WS2, sheet, -0.75% biaxial strain in its plane by PBE => lowest optical phonon frequency at Γ (imaginary shown as negative) 290.5 cm^-1
In$_2$SeS, 2D form by PBEsol (remark: doubtful) => calculated band gap 1.78 eV
CdI2-type PtSe$_2$ by LDA => volume per atom 19.2 A^3/atom; vs lab value: volume 20.18 Å³/atom (diffraction)
orthorhombic MoW$_3$O$_{12}$ in Cmmm, no. 65 by LDA => volume per atom 13.6 A^3/atom